First-principles data

## cubic PdTl2F6 (Fm-3m)
WC results
calculated smallest direct gap: 1.663 eV

## orthorhombic TaWN2 (Pmc2_1), constrained to the TaNbN2 lattice
HSE06 results
density of states within about 0.2 eV of the Fermi level: 0.400 states/eV per atom

## rhombohedral PtNi (R-3m), (11-20) in-plane biaxial strain of -0.5%
PBEsol results
magnetic moment: 0.48 μB per atom
experimental value: unstrained PtNi (disordered, Fm-3m): saturation moment per atom = 0.25 μB (disordered, vibrating sample magnetometer)

## tetragonal Ca2PdH4 (I4/mmm)
vdW-DF-cx results
bulk modulus: 52 GPa

## tetragonal MgTi2Rh3 (P4/mmm)
PET-OMat-S (machine-learned potential) results
volume: 15.1 Å³ per atom

## cubic Y3GaN (Pm-3m), uniaxial [001] strain of +1.6%
r2SCAN results
density of states within about 0.2 eV of the Fermi level: 0.374 states/eV per atom
Drude plasma energy (mean over directions): 3.229 eV
Drude plasma energy (in the basal plane): 3.200 eV
Drude plasma energy (along c): 3.285 eV
resistivity times mean free path, ρλ (mean over directions): 22.51 10⁻¹⁶ Ω m²
resistivity times mean free path, ρλ (in the basal plane): 22.91 10⁻¹⁶ Ω m²

## tetragonal AgPbSeF (P4/nmm), (001) in-plane biaxial strain of -1.5%
r2SCAN results
remark: without LO-TO splitting
highest zone-center phonon: 259 cm⁻¹

## Ta3NbCo4Ge4 (P-43m), +1% uniaxial strain along [110], other dimensions held
r2SCAN results
lowest optical phonon at the zone centre (negative if imaginary): 118.7 cm⁻¹

## Ge3Si7 (R3m)
r2SCAN-L results
hole mass (harmonic mean over directions): 0.197 m_e

## rhombohedral Ga2Al2PSb3 (R3m)
r2SCAN results
lattice constant a: 4.242 Å
lattice constant c: 41.54 Å
density: 4.537 g/cm³
mean distance to the nearest neighbour: 2.550 Å

## orthorhombic AgC2N3 (Pnma), (001) in-plane biaxial strain of -1%
PET-OMat-S+D3(BJ) (machine-learned potential) results
volume: 14.5 Å³ per atom
experimental value: unstrained AgC2N3 (Pnma): volume = 14.53 Å³/atom (diffraction)

## Zn5S2Se2Te (R3m)
HSE06 results
calculated band gap: 1.24 eV